Calculated properties

Compound	Space group	Case	Functional	Remark	Result	experiment
rock-salt SnTe	Fm-3m	-	rev-vdW-DF2	-	density 6.294 g/cm³; mean distance to the nearest neighbour 3.191 Å; lattice constant a 6.382 Å; mean distance from the Sn site to its 3 nearest neighbours 3.191 Å	density 6.5 g/cm³, a = 6.323 Å (powder XRD)
Zr$_{2}$Hf$_{2}$N$_{3}$	R3m	-	PBEsol	-	density of states within about 0.2 eV of the Fermi level 0.632 states/eV per atom	-
Lu$_{2}$Si$_{2}$O$_{7}$ (lutetium pyrosilicate)	C2/m	-	r2SCAN	without LO-TO splitting	highest zone-center phonon 1108 cm⁻¹	-
NbZrSi$_{2}$	Pmc2$_{1}$	-	PBEsol	-	volume 16 Å³ per atom	-
WS$_{2}$ (tungsten disulfide)	-	freestanding sheet	r2SCAN	-	electron affinity 4.0 eV	-
HgCdSeTe	R3m	-0.5% uniaxial strain along [0001]	PBEsol	-	lattice constant a 4.479 Å; lattice constant c 21.73 Å; density 6.856 g/cm³; mean distance to the nearest neighbour 2.684 Å; shortest distance from Se to its first shell of neighbours 2.627 Å; longest distance from Se to its first shell of neighbours 2.706 Å	-
Be2Cd2SeTe3	C2	-	PBEsol	-	hole mass (harmonic mean over directions) 0.243 m_e; shear modulus (Hill average) 24.96 GPa; Young's modulus (Hill average) 64.70 GPa; Poisson's ratio (Hill average) 0.296; longitudinal speed of sound in a polycrystal 3.900 km/s	-
Mn$_{4}$Mg$_{3}$O$_{7}$	Immm	-2.4% biaxial strain in the (100) plane	PBEsol	-	magnetic moment 1.3 μB per atom	-
B-type La2O3	C2/m	-	MACE-MPA-0 (machine-learned potential)	-	energy relative to the Ia-3 structure 32.07 meV/atom	-
CsGaF4	I-4m2	-	RPBE	-	hole mass (harmonic mean over directions) 6.918 m_e	-
BiHF2	P4/mmm	-	SevenNet-l3i5 (machine-learned potential)	-	formation energy -1.4 eV per atom	-
In$_{3}$Ca$_{2}$As$_{3}$	P4mm	-	r2SCAN	doubtful: it includes the strain energy of another functional's geometry	formation energy -0.5 eV per atom	-
Mo2SSe3	P3m1	-	rSCAN	doubtful: it includes the strain energy of another functional's geometry	formation energy -0.8 eV per atom	-
Pt$_{3}$S$_{2}$Se$_{4}$	C2/m	-1.6% biaxial strain in the (001) plane	PET-MAD-S 1.6+D3(BJ) (machine-learned potential)	-	lowest optical phonon at the zone centre (negative if imaginary) 86.57 cm⁻¹	-
La$_{4}$N$_{2}$Se$_{3}$	Pnnm	-	PBE	-	density 5.755 g/cm³; mean distance to the nearest neighbour 2.626 Å; lattice constant a 7.196 Å; lattice constant b 15.94 Å; lattice constant c 4.127 Å; mean distance from the Se site to its first shell of neighbours 3.111 Å	-
CdSnO$_{2}$	-	freestanding sheet	PBE	doubtful	ionization energy 3.7 eV	-
Nb$_{2}$MoHfSi$_{4}$	Pmmm	at 20 GPa	revPBE	-	density of states within about 0.2 eV of the Fermi level 0.512 states/eV per atom	-
Ga2SeTe2	-	sheet, on the lattice of Sb2SeTe2	PBE	-	mean distance to the nearest neighbour 2.804 Å; height between the outermost atoms 6.223 Å; mean distance from the Ga site to its 6 nearest neighbours 2.912 Å	-
GeBi$_{2}$SeTe$_{3}$	-	freestanding sheet	PBEsol	-	mean in-plane Young's modulus of the sheet 87.28 N/m	-
HgCdSTe	P3m1	+1% uniaxial strain along [0001]	PBE0	-	calculated smallest direct gap 0.535 eV	-
ZnSiO$_{3}$ (zinc metasilicate)	Cm	+1% biaxial strain in the (001) plane	PBEsol	-	electron effective mass 0.31 electron masses	-
CoAg	P4mm	-	PBE	-	calculated band gap 0.0 eV	-
Pb$_{3}$RbCs$_{2}$I$_{9}$	P$\bar{3}$m1	-	PBE	-	formation energy -1.1 eV per atom	-
Hg$_{3}$S$_{2}$Se	P3m1	-	MACE-MPA-0 (machine-learned potential)	without LO-TO splitting	highest zone-center phonon 254 cm⁻¹	-
Co$_{4}$ZrSrGe$_{4}$	C2/m	-	PBEsol	-	lattice constant a 10.81 Å; lattice constant b 3.901 Å; lattice constant c 7.790 Å; density 7.623 g/cm³; mean distance to the nearest neighbour 2.425 Å; β of the conventional cell 110.8 °	-
W3MoTe8	Pm	+0.75% uniaxial strain along [001]	PBE	-	density of states within about 0.4 eV of the Fermi level 0.300 states/eV per atom	-
cubic strontium stannate	Pm$\bar{3}$m	-	PBE	-	volume 14 Å³ per atom	SrSnO3 (Pnma): volume 13.07 Å³/atom (diffraction)
MnFePt	Fmm2	-	PBE	-	magnetic moment 0.0 μB per atom	-
OsMnTi$_{2}$	Fm$\bar{3}$m	at 6 GPa	SCAN	-	volume 13 Å³ per atom	-
HfO2	P42/nmc	+2% uniaxial strain along [001], other dimensions held	GW (G0W0@PBE)	-	calculated band gap 6.3 eV	unstrained HfO2 (monoclinic, P21/c): band gap 5.8 eV
Ba2PbTiO6	Fm-3m	-	r2SCAN	-	calculated smallest direct gap 1.882 eV	-
RuAl$_{2}$	Fm$\bar{3}$m	on the lattice of Al2Cu	LDA	without LO-TO splitting	highest zone-center phonon 360 cm⁻¹	-